[PBE0] AlCl3 in C2/m, -1% [010] uniaxial strain: calculated smallest direct gap = 7.438 eV
[PBE0@PBE] KNaTa2O6 in P4/mmm: calculated smallest direct gap = 4.794 eV
[PBE] wurtzite GaP in P63mc: calculated smallest direct gap = 1.289 eV [measured: GaP (P63mc): band gap = 2.19 eV (nanostructure, film, 10 K, photoluminescence excitation)]
[HSE06] wurtzite GaAs: calculated smallest direct gap = 1.018 eV [measured: GaAs (cubic, F-43m): band gap = 1.4 eV (298 K)]